First-principles data

Task: estimate the SG4 result for Hf2TiCoV4Ge4 [Amm2] (at 10 GPa).
Answer: volume 14.4 Å³/atom

In the lab, MoN (P63mc) at ambient pressure shows a volume of 10.01 Å³/atom (diffraction).
Task: estimate the DFT (PBEsol) result for molybdenum nitride (MoN) [P6₃/mmc, #194] (under 4.5 GPa).
Answer: volume 9.7 Å³/atom

Q: What does r2SCAN+SOC give for intermetallic IrIn₆ [P4/mmm, #123]?
A: The volume is 24.1 Å³/atom.

Experiment gives TiS2 (C2/m) a volume of 39.12 Å³/atom (diffraction).
Q: What does PET-MAD-S 1.6 (machine-learned potential) give for titanium sulfide (TiS₂) [Pbcn, #60]?
A: The volume is 18.9 Å³/atom.

Task: estimate the r2SCAN+D3(BJ)-ATM result for Zn₄SSeTe₂ [I4̄2m, #121].
Answer: volume 24.4 Å³/atom

Task: estimate the PET-OMat-S (machine-learned potential) result for GaAl2P2Sb [I-4m2].
Answer: volume 23.7 Å³/atom

Task: estimate the DFT (r2SCAN) result for iridium palladium germanide (Ir₂PdGe₃) [P4/mmm, #123].
Answer: volume 14.9 Å³/atom

Q: What does HSE03 give for Mn₄BC [I422, #97]?
A: The volume is 8.2 Å³/atom.

Q: What does DFT (r2SCAN) give for strontium magnesium sulfide (Sr₄MgS₅) [I4/mmm, #139]?
A: The volume is 25.9 Å³/atom.

Task: estimate the hybrid DFT (HSE06) result for ScGa2AlO6 [C2/m].
Answer: volume 10.2 Å³/atom

Experiment gives unstrained Mg3BN3 (P63/mmc) a volume of 12.46 Å³/atom (diffraction).
Task: estimate the MACE-MPA-0 (machine-learned potential) result for Mg₃BN₃ [P4/mmm, #123] (ε_biax = +2% in the (001) plane).
Answer: volume 11.2 Å³/atom

Task: estimate the PET-OMAD-S (machine-learned potential) result for ordered GaTe₀.₅Se₀.₅ [R3̄m, #166].
Answer: volume 22.2 Å³/atom